PdAgCuS4 (Imma), under 1.5 GPa pressure
functional: DFT (r2SCAN)
remark: doubtful: the average over energy may be far from the value at the Fermi level itself, and can even change the other way
density of states within about 0.4 eV of the Fermi energy: 0.431 states/eV per atom

In2Al2NP3 (Pmm2)
functional: hybrid DFT (HSE06)
calculated E_gap: 0.9 eV

Na3BrI2 (Imm2)
functional: DFT (PBEsol)
θ_D from the mean sound velocity: 70.12 K

Mn2CoGe (P4/mmm)
functional: PBEsol+DMFT
maximum dynamically screened moment of a d shell in the paramagnetic state: 2.377 μ_B
instantaneous d-shell moment (maximum over sites): 2.865 μ_B

Ti2Se (P6_3/mmc)
functional: optPBE-vdW
ΔE_f: -0.7 eV/atom

dicopper sulfate (P2/c)
functional: DFT (r2SCAN)
calculated E_gap: 1.1 eV

Sn2Cd2SeTe3 (I4/mmm)
functional: PET-OMAD-S (machine-learned potential)
lowest zone-centre optic mode frequency (negative when imaginary): -49.02 cm-1

NbSi2O6 (P-31m), +1.5% uniaxial strain along [0001]
functional: DFT (r2SCAN)
lattice constant a: 4.614 Å
unit-cell parameter c: 4.500 Å
theoretical density: 4.905 g/cm3
average nearest-neighbor distance: 1.813 Å
shortest bond length from Nb to its first coordination sphere: 2.081 Å
longest Nb bond length in the first coordination shell: 2.081 Å

MoCo3Si5 (I-4m2)
functional: PET-OMat-S (machine-learned potential)
lowest zone-centre optic mode frequency (negative when imaginary): 127.7 cm-1

AlB5N6 (P3m1), under 3 GPa pressure
functional: GW (G0W0 from PBE)
calculated E_gap: 4.7 eV

Nb3W2Mo3 (Immm), under biaxial strain of +2% in the (001) plane, other dimensions fixed
functional: DFT (r2SCAN)
density of states within about 0.2 eV of the Fermi energy: 0.468 states/eV per atom
direction-averaged in-plane stress σ_ip (positive for tension): 10.12 GPa

Ba2FePbO6 (Fm-3m), under 6 GPa pressure
functional: PBEsol+DMFT
remark: not the ground state
maximum dynamically screened moment of a d shell in the paramagnetic state: 3.684 μ_B
instantaneous d-shell moment (maximum over sites): 3.854 μ_B

C12H6Se6 (C2/c), under 2 GPa pressure
functional: PET-OMat-S+D3(BJ) (machine-learned potential)
mean atomic volume: 13 Å³/atom
lab value: C12H6Se6 (C2/c) at ambient pressure: volume = 16.01 Å³/atom (295 K, diffraction)

hexagonal perovskite barium nickel trioxide
functional: DFT (r2SCAN)
mean atomic volume: 13 Å³/atom
lab value: volume = 13.20 Å³/atom (diffraction)

brookite TiO2 (Pbca)
functional: DFT (r2SCAN)
lattice constant a: 5.150 Å
lattice constant b: 9.195 Å
unit-cell parameter c: 5.459 Å
theoretical density: 4.104 g/cm3
average nearest-neighbor distance: 1.889 Å
shortest bond length from Ti to its first coordination sphere: 1.871 Å
lab value: a = 5.145, b = 9.184, c = 5.447 Å (diffraction, on the paper's own axes), density = 4170 kg/m³ (brookite)

ordered In0.5Al3.5NSb3 (Pmm2)
functional: DFT (r2SCAN)
remark: doubtful: it relaxed to a cell whose proportions differ from the given one's by over 8%
density of states within about 0.4 eV of the Fermi energy: 0.234 states/eV per atom